{"formula": "In5Al3N4As4", "sg": "R3m", "xc": "MS-B86bl", "density of states within about 0.4 eV of the Fermi level [states/eV per atom]": 0.071}
{"formula": "chalcopyrite CuInS2", "sg": "I-42d", "case": "+3% uniaxial strain along [100]", "lab value": "unstrained CuInS2 (chalcopyrite, I-42d): refractive index = 2.6", "xc": "DFT-r2SCAN", "onset of strong absorption (10 per μm) [eV]": 1.926, "reflectance at 589 nm [%]": 29.69, "refractive index at 589 nm": 3.171, "extinction coefficient at 589 nm": 0.802, "refractive index at 193 nm": 2.304, "extinction coefficient at 193 nm": 1.810}
{"formula": "Cu2ZnGeS4", "sg": "Aem2, No. 39", "lab value": "Cu2ZnGeS4 (I-42m): Debye temperature = 340 K (polycrystal, from elastic constants, from ultrasonic pulse-echo speeds of sound)", "xc": "PET-MAD-S 1.6 (machine-learned potential)", "transverse speed of sound in a polycrystal [km/s]": 2.711, "elastic Debye temperature [K]": 341.0}
{"formula": "InBiTa2O8", "sg": "I-4", "xc": "DFT-HSE06", "calculated band gap [eV]": 3.1}
{"formula": "WGaF6", "sg": "F-43m, No. 216", "xc": "r2SCAN+SOC", "volume [Å³/atom]": 18}
{"formula": "TiPd2O6", "sg": "P-31m, No. 162", "case": "using the ZrPd2O6 cell parameters", "xc": "r2SCAN0", "calculated smallest direct gap [eV]": 3.180}
{"formula": "Bi4S3Te3", "sg": "Cm", "case": "+3% biaxial strain in the (0001) plane, other dimensions held", "xc": "r2SCAN+D3(BJ)", "mean distance to the nearest neighbour [Å]": 2.990, "shortest distance from Te to its first shell of neighbours [Å]": 3.043, "longest distance from Te to its first shell of neighbours [Å]": 3.052}
{"formula": "Ag3PO4", "sg": "P-43n, No. 218", "case": "uniaxially strained by +1.6% along [001], zero transverse strain", "xc": "sX-LDA", "calculated smallest direct gap [eV]": 1.947, "median energy of the optical transitions [eV]": 10.05}